First-principles data

compound, space group, case, method, remark, result, measured
Al2TeS, C2/m, -, TASK, -, hole mass (harmonic mean over directions) 0.647 m_e, -
Hf₂ZrWN₄, P3m1, -, r2SCAN, -, density 12.64 g/cm³; mean distance to the nearest neighbour 2.203 Å; lattice constant a 3.058 Å; lattice constant c 11.16 Å; mean distance from the W site to its 6 nearest neighbours 2.168 Å, -
AgCd₂InSe₄, I-42m, -, r2SCAN, without LO-TO splitting, top optical phonon 204 cm⁻¹, -
Li₂NbAsO₆, R-3, -, r²SCANh, -, calculated band gap 4.1 eV, -
Mo₂Ag₂Cu, I4mm, -, EAM (force field), doubtful: it relaxed to a cell whose proportions differ from the given one's by over 8%, lowest optical phonon at the zone centre (negative if imaginary) 72.09 cm⁻¹, -
Y₂Sc₂AlN₅, R3m, -1% axial strain in the [1-100] direction, HSE06, -, volume 12 Å³ per atom, -
ZrMo₂AlN₄, P3m1, -, AM05, -, density of states within about 0.2 eV of the Fermi level 0.441 states/eV per atom, -
Ti₂Ga, Cmcm, -, PET-MAD-S 1.6 (machine-learned potential), without LO-TO splitting, top optical phonon 262 cm⁻¹, -
Mg₂Zn₃S₄Se, I-4m2, -, r²SCAN+D4, -, volume 21 Å³ per atom, -
NaTe, P6₃/mmc, -, HSE06, doubtful: it includes the strain energy of another functional's geometry, energy of formation -0.8 eV per atom, NaTe (phase not stated): formation enthalpy -173.3 kJ/mol
Hf3NbCN3, Pm-3m, -, PBEsol, -, density of states within about 0.2 eV of the Fermi level 0.324 states/eV per atom, -
TiMoHfC3, P3m1, -, PET-OMat-S (machine-learned potential), -, bulk modulus 167 GPa, -
Ga₂BP₃, P3m1, -, PET-OMat-S (machine-learned potential), -, energy of formation -0.2 eV per atom, -
BiSbS2Te, P2/m, -, LDA, -, hole mass (harmonic mean over directions) 0.155 m_e; highest zone-centre vibration of the computed cell 246.2 cm⁻¹, -
Be₂HgZnS₄, R3m, -, r2SCAN, without LO-TO splitting, top optical phonon 630 cm⁻¹, -
Fe2Zn3, P-3m1, -, r2SCAN, -, energy of formation 0.2 eV per atom, -
Ag₂PS₃, Imm2, -, r2SCAN, -, volume 21 Å³ per atom, Ag2PS3 (P212121): volume 20.21 Å³/atom (diffraction)
MgNb₂O₆, C2/m, -, r2SCAN, -, shortest distance from Nb to another atom 1.801 Å, -
CsTlCu₂Br₂Cl₂, C2, -, r2SCAN, -, calculated band gap 2.9 eV, -
ZnCuGaAl, Cmme, -, PBEsol, without LO-TO splitting, top optical phonon 296 cm⁻¹, -
Mo₃WO₁₂, P1, biaxially strained by -1.5% in the (001) plane, PBEsol, without LO-TO splitting, top optical phonon 1025 cm⁻¹, -
GaAl₂B₂As₅, R3m, using the InAl₂B₂As₅ cell parameters, MACE-MPA-0 (machine-learned potential), without LO-TO splitting, top optical phonon 415 cm⁻¹, -
Cu₂AsTe, P-6m2, -, MACE-MPA-0 (machine-learned potential), -, energy of formation 0.0 eV per atom, -
BeCd3Te3S, Cm, -, B1WC, -, calculated smallest direct gap 1.797 eV, -
Al₄SeS₅, Cm, -, r²SCAN+D3(BJ), -, calculated band gap 1.7 eV, -
α-As2Te3, C2/m, -1.5% uniaxial strain along [001], SCAN+rVV10, -, volume 28 Å³ per atom, unstrained As2Te3 (C2/m): volume 28.47 Å³/atom (diffraction)
Fe5Ru, C2/m, -, MACE-MPA-0 (machine-learned potential), -, lowest optical phonon at the zone centre (negative if imaginary) 131.3 cm⁻¹, -
orthorhombic SiS2, Ibam, -, r²SCAN+D3(BJ), -, lattice constant a 5.501 Å; lattice constant b 9.598 Å; lattice constant c 5.517 Å; density 2.103 g/cm³; mean distance to the nearest neighbour 2.131 Å; mean distance from S to its 2 nearest neighbours 2.131 Å, "a = 5.564 Å (structure determination, on the paper's own axes), density 2.02 g/cm³ (298 K)"
Cu2SiS2Te, Imm2, -, PBEsol, -, lowest optical phonon at the zone centre (negative if imaginary) 69.60 cm⁻¹, -
HfSn₃SSe₇, P3m1, -, HLE17, -, mean electron mass 0.57 electron masses, -
Ge5SSeTe3, Cm, -2% biaxial strain in the (001) plane, r²SCAN+SOC, -, volume 25 Å³ per atom, -
LaY₃PSbBi₂, Pm, -, PET-MAD-S 1.6 (machine-learned potential), -, transverse speed of sound in a polycrystal 2.198 km/s; elastic Debye temperature 233.6 K, -